Compound	Space group	Method	Remark	Computed energy band gap [eV]	measured
trigonal SF7B	P31c	HSE	-	8.0	-
ScHTe	P-6m2	HSE	-	1.2	-
ZnIn2S4	P2/m	HSE	-	2.8	ZnIn2S4 (phase not stated): optical gap = 2.43 eV (powder, direct, hydrothermal microspheres, UV-Vis DRS Tauc plot)
Cs2AgAlBr6	Fm-3m	HSE	-	2.5	-
NdHf3S6	I41/amd	r²SCAN	4f levels left out	0.0	-
trigonal Zn2CaSb2	P-3m1	HSE	-	0.5	band gap = 0.26 eV (polycrystal, thermal gap from the Seebeck maximum)
orthorhombic ordered Mg0.5Cd0.5Sb2	F222	HSE	-	1.0	-
orthorhombic Bi11La13O24Se12	Amm2	HSE	-	2.8	-
trigonal BiLiS2	P3m1	HSE	-	2.2	-
orthorhombic Be2ZnTe3	Cmc21	HSE	-	2.7	-
monoclinic W4Sc3CoY4O24	Cc	HSE	-	3.9	-
triclinic GaCCl6F	P-1	r2SCAN+rVV10	-	4.9	-
Cs4ZnSb2	R-3m	G0W0 with spin-orbit coupling	-	2.0	-
BaLa2ZnTe4S	I4/mcm	HSE	-	1.4	-
monoclinic WO5Se	P21/c	HSE	-	3.6	-
Li5CuBi2	P-4m2	HSE	without spin-orbit coupling	0.6	-
Sn4AsP3	P-3	r2SCAN+rVV10	-	0.0	-
tetragonal InZnCsAs2	P42/mmc	HSE06+D3	-	0.7	-
monoclinic B6O7N5H11	P21	HSE06+D3	-	6.3	-
thortveitite-type Mg2As2O7	C2/m	HSE	-	5.6	-
monoclinic KAsS2	C2/c	HSE	-	2.9	-
Sb2SiO5	Cmc21	TASK	-	4.5	-
zincblende BP	-	DD-r2SCANH	-	2.0	band gap = 2.0 eV (298 K)
monoclinic Ir2Si3Te	P21	HSEsol	-	0.0	-
hexagonal SnTiHf4C4	P63mc	HSE	-	0.0	-
trigonal Sb6Te2Se	P-3m1	HSE	without spin-orbit coupling	0.0	-
Ca3Ta2Nb2O8F2	P21/m	r²SCAN	-	1.5	-
monoclinic Mg5LaSb9Se9S11	Cm	HSE	-	1.9	-
alpha-GdB3O6	-	HSE	-	7.3	-
hexagonal Ca2BaSbN	P63/mmc	r²SCAN	-	1.1	-
hexagonal Na2Te2	P63/mmc	r2SCAN+rVV10	-	0.5	-
monoclinic ZrDy14CaSe6S18	C2	HSE	4f levels left out	1.1	-